PET-OMat-S (machine-learned potential) gives ZrTa$_2$Nb$_2$N$_5$ in No. 166 a bulk modulus of 282 GPa.

DFT-PBEsol predicts that ordered GaP$_{0.5}$Sb$_{0.5}$ in No. 115 (+1% biaxial strain in the (001) plane) has a min. optical phonon freq. at Γ (imag. as negative) of 73.44 cm-1.

rev-vdW-DF2 predicts that ordered In$_{0.875}$Ga$_{0.125}$Te$_{0.125}$Se$_{0.875}$ in No. 156 (remark: doubtful: the gap is so narrow that the bands may be crossed or inverted) has a computed energy band gap of 0.04 eV.

AM05 gives cubic HfO$_2$ a computed minimum direct band gap of 3.795 eV. Measurements on HfO2 (phase not stated) find a smallest direct gap of 5.9 eV.

rev-vdW-DF2 predicts that Ca$_3$SiS in No. 156 (remark: doubtful) has a harmonic average of the effective mass of holes over crystal directions of 0.787 m₀.

DFT-r2SCAN gives Pd$_3$P in No. 62 (-0.8% uniaxial strain along [010]) a unit cell dimension a of 6.044 Å, a lattice parameter b of 7.423 Å, a c of 5.230 Å, a crystal density of 9.915 g/cm^3, a ⟨d$_{NN}$⟩ of 2.325 Å and a shortest Pd–neighbor distance in the first coordination shell of 2.313 Å. Measurements on Pd3P (Pnma) find a = 5.971, b = 7.445, c = 5.166 Å (diffraction, on the paper's own axes). Measurements on unstrained Pd3P (Pnma) find a density of 10.275 g/cm³ (x-ray).

DFT-PBE gives Co$_4$Hf$_4$Ge$_7$ in No. 139 (-1% biaxial strain in the (001) plane) a unit cell dimension a of 13.07 Å, a c of 5.237 Å, a crystal density of 10.83 g/cm^3, a ⟨d$_{NN}$⟩ of 2.519 Å, a shortest Ge–neighbor distance in the first coordination shell of 2.417 Å and a distance from germanium to the furthest atom in its first coordination sphere of 3.144 Å.

DFT (LDA) predicts that InVN$_2$Cl$_2$ in No. 8 (-3% biaxial strain in the (100) plane, other dimensions held) has an energy relative to the unstrained structure of 16.28 meV per atom and a mean in-plane stress σ$_∥$ (positive = tensile) of -5.486 GPa.

DFT-PBE predicts that ScTaO$_4$ in No. 115 has a volume per atom of 10.8 Å3/atom.

WC predicts that an ultrathin sheet of BiSb$_5$Te$_9$ (+2% uniaxial strain along a shortest lattice vector, other dimensions held) has an electron effective mass of 0.09 m₀.

AM05 gives rock-salt NaBr a computed minimum direct band gap of 4.143 eV. In experiments on it, the band gap is 7.7 eV (single crystal).

DFT-PBE gives NiAgCu$_2$ in No. 160 (+2% uniaxial strain along [0001], other dimensions held) a ⟨d$_{NN}$⟩ of 2.578 Å, a shortest Ag–neighbor distance in the first coordination shell of 2.675 Å and a distance from silver to the furthest atom in its first coordination sphere of 2.821 Å.

DFT-r2SCAN gives Ba$_2$SrSeO$_6$ in No. 225 a computed energy band gap of 3.32 eV.

CHGNet 0.3.0 (machine-learned potential) gives LaCoO2Te in Pmm2 (remark: doubtful: it relaxed to a cell whose proportions differ from the given one's by over 8%) a volume per atom of 19.8 Å3/atom.

DFT (LDA) predicts that ZrTa$_7$C$_8$ in No. 10 (at 7.5 GPa) has a computed energy band gap of 0.00 eV.

DFT-PBE gives Co$_2$PI in No. 187 (at 15 GPa) a unit cell dimension a of 3.272 Å, a c of 6.164 Å, a crystal density of 8.012 g/cm^3, a ⟨d$_{NN}$⟩ of 2.339 Å, a shortest P–neighbor distance in the first coordination shell of 2.224 Å and a distance from phosphorus to the furthest atom in its first coordination sphere of 2.224 Å.